DFT results

PtSn2Ta2S10 (P-3m1) / rev-vdW-DF2 / electronic density of states near the Fermi level (within about 0.4 eV): 0.250 states/eV per atom
Sc4FeZn (P4/mmm) / hybrid DFT (HSE06) / formation energy per atom: -0.05 eV atom⁻¹
CoNi<sub>5</sub>S<sub>8</sub> (cobalt nickel sulfide) (F-43m) / DFT (PBEsol) / formation energy per atom: -0.48 eV atom⁻¹
Cu-Al compound Cu<sub>4</sub>Al (P2<sub>1</sub>3), (001) in-plane biaxial strain of +3% / vdW-DF3-opt2 / electronic density of states near the Fermi level (within about 0.4 eV): 0.284 states/eV per atom / ⟨σ<sub>∥</sub>⟩ (tension positive): 3.894 GPa
calcium iridate (P6<sub>3</sub>22), under biaxial strain of +1.5% in the (0001) plane, other dimensions fixed / r2SCAN+SOC / electronic density of states near the Fermi level (within about 0.2 eV): 0.350 states/eV per atom / strain energy per atom: 4.176 meV atom⁻¹ / ⟨σ<sub>∥</sub>⟩ (tension positive): 3.164 GPa
Sc<sub>2</sub>In<sub>3</sub>YN<sub>6</sub> (scandium indium yttrium nitride) (P3m1) / HSE03 / theoretical energy band gap: 2.15 eV
Cu<sub>2</sub>Ge<sub>2</sub>SSe<sub>3</sub> (I4/mmm), under 4 GPa pressure / DFT (r2SCAN) / length of lattice vector a: 5.245 Å / lattice parameter c: 10.21 Å / mass per unit volume: 6.402 g/cc / mean nearest-neighbour distance: 2.523 Å / average nearest-neighbor distance at the 6-coordinate Cu site: 2.599 Å
PbGeSi (P-3m1), -1.2% biaxial strain in the (0001) plane / DFT (r2SCAN) / electronic density of states near the Fermi level (within about 0.2 eV): 0.409 states/eV per atom / ⟨σ<sub>∥</sub>⟩ (tension positive): 0.568 GPa
HgPb2SnTe4 (P2/m) / HISS / theoretical energy band gap: 0.00 eV
Cd-Dy compound Cd<sub>3</sub>Dy (I4/mmm), uniaxially strained by -2.4% along [110] / DFT (PBEsol) (remark: doubtful: the cells may differ in a second way, such as a distortion that only some of them made, so their differences needn't come from the stated change) / maximum local spin moment: 4.536 Bohr magnetons
InAlPSb (P-4m2) / DFT (PBEsol) / lowest Γ-point phonon frequency excluding acoustic modes (imaginary reported as negative): 46.31 cm^-1
AlInSi<sub>2</sub>O<sub>6</sub> (P312) / HSE03 / electron effective mass: 0.52 m_e
BaTeBr<sub>6</sub> (C2/m) / DFT (PBEsol) / atomic volume: 35.6 Å³/atom
SrPdH6 (R-3m) / hybrid DFT (HSE06) / atomic volume: 10.4 Å³/atom
LuAl<sub>2</sub>CNO (R-3m) / DFT (PBEsol) (remark: doubtful: the gap is so narrow that the bands may be inverted) / hole eff. mass (directional harmonic avg.): 0.433 m_e
bismuth monoiodide (F-43m) / LDA (VWN) / theoretical energy band gap: 0.00 eV [lab value: BiI (C2/m): band gap = 0.17 eV (roughly, a direct gap, at 80 K, by angle-resolved photoemission, on a single crystal)]
MnMoAs<sub>2</sub> (manganese molybdenum arsenide) (Pmn2<sub>1</sub>), +−+− spin arrangement / N12 / theoretical energy band gap: 0.00 eV
ZnCdHg<sub>3</sub>S<sub>2</sub>Te<sub>3</sub> (Pm), (001) in-plane biaxial strain of +0.5% / SOGGA / atomic volume: 29.0 Å³/atom
Cu2ScAlSe4 (I-42m) / SevenNet-0 (machine-learned potential) / formation energy per atom: -0.80 eV atom⁻¹
AgSbS<sub>16</sub>F<sub>6</sub> (C2/c), under 1 GPa pressure / r2SCAN+D3(BJ) / lowest Γ-point phonon frequency excluding acoustic modes (imaginary reported as negative): 26.08 cm^-1
Ta-W-Sn compound TaW<sub>2</sub>Sn (Ama2) / SevenNet-0 (machine-learned potential) / formation energy per atom: 0.05 eV atom⁻¹
NbMnRuGa (F-43m), -4.5% biaxial strain in the (001) plane, other dimensions held / TM / electronic density of states near the Fermi level (within about 0.2 eV): 0.790 states/eV per atom / average Fermi velocity: 2.361 10⁵ m/s / spin polarization ratio near the Fermi energy: -80.48 % / maximum local spin moment: 0.864 Bohr magnetons
KCaSn<sub>2</sub>O<sub>6</sub> (potassium calcium tin oxide) (Cmmm) / DFT (LDA) / electronic density of states near the Fermi level (within about 0.2 eV): 0.638 states/eV per atom
orthorhombic La2Cu2AlInGa4 (Pmm2, no. 25), +0.75% biaxial strain in the (100) plane / DFT (r2SCAN) / electronic density of states near the Fermi level (within about 0.2 eV): 0.269 states/eV per atom / strain energy per atom: 1.179 meV atom⁻¹ / ⟨σ<sub>∥</sub>⟩ (tension positive): 1.286 GPa